DFT results

HSE run on indium monosulfide (InS) [P-6m2] finished: calculated band gap = 1.6 eV; vs lab value: InS (orthorhombic, Pnnm): band gap = 1.9 eV
GGA-PBE run on tungsten phosphide (WP) [P-6m2], (0001) in-plane biaxial strain of -3% (remark: without LO-TO splitting) finished: highest zone-center phonon frequency = 417 cm-1
GW (G₀W₀@PBE) run on CuPt-ordered Ga2PAs [R3m] finished: calculated band gap = 1.8 eV; vs lab value: Ga2PAs (alloy, F-43m): band gap = 2.0 eV (300 K)
SevenNet-0 (machine-learned potential) run on ordered MgHf0.5Zr0.5O3 [I4/m] finished: formation energy = -2.8 eV/atom
PET-OMat-S (machine-learned potential) run on AuCu3Ge4 [P2/m], -1.5% [100] uniaxial strain finished: energy relative to the unstrained cell = 1.483 meV/atom, uniaxial stress, positive in tension = -1.912 GPa
GGA-PBEsol run on GeHf2O6 [C222] finished: lattice constant a = 5.994 Å, lattice constant b = 10.05 Å, lattice constant c = 6.480 Å, density = 4.472 g/cm³, mean distance to the nearest neighbour = 1.826 Å, shortest distance from O to its first shell of neighbours = 1.742 Å
GGA-PBEsol run on gamma-tungsten(VI) oxide, -2% [010] uniaxial strain (remark: doubtful) finished: hole mass (harmonic mean over directions) = 1.829 m_e
WC run on Se [P3121] finished: calculated band gap = 0.4 eV; vs lab value: band gap = 1.74 eV (hexagonal, 300 K)
SevenNet-l3i5 (machine-learned potential) run on Ru2PtCuAl [I4mm] finished: volume = 13 Å³/atom
r²SCAN run on LiPdAl2 [Fm-3m] finished: density of states within about 0.2 eV of the Fermi level = 0.214 states/eV per atom, mean Fermi velocity = 11.25 10⁵ m/s
GGA-PBE run on BaZrAl4Ge4 [P2/m], (001) in-plane biaxial strain of -1.5% finished: lattice constant a = 6.916 Å, lattice constant b = 4.203 Å, lattice constant c = 7.536 Å, density = 4.753 g/cm³, mean distance to the nearest neighbour = 2.624 Å, shortest distance from Ba to its first shell of neighbours = 3.125 Å
vdW-DF-cx run on layered lithium titanium disulfide [P-3m1] finished: volume = 16 Å³/atom; vs lab value: volume = 16.03 Å³/atom (diffraction)
PET-MAD-S 1.6 (machine-learned potential) run on ordered HfSe1.5Te0.5 [P-3m1], 12% unlike-species pairs, P3m1 ordering (remark: doubtful: it includes the strain energy of another functional's geometry) finished: formation energy = -1.4 eV/atom
LDA run on GeSi2N4 [P21/m] finished: shortest distance from Si to its first shell of neighbours = 1.720 Å, longest distance from Si to its first shell of neighbours = 1.742 Å
r²SCAN run on VNbO4 [Cmmm] finished: net magnetic moment = 0.3 μB/atom
vdW-DF-cx run on PbGeO2 [Cm] finished: mean electron effective mass = 0.49 m_e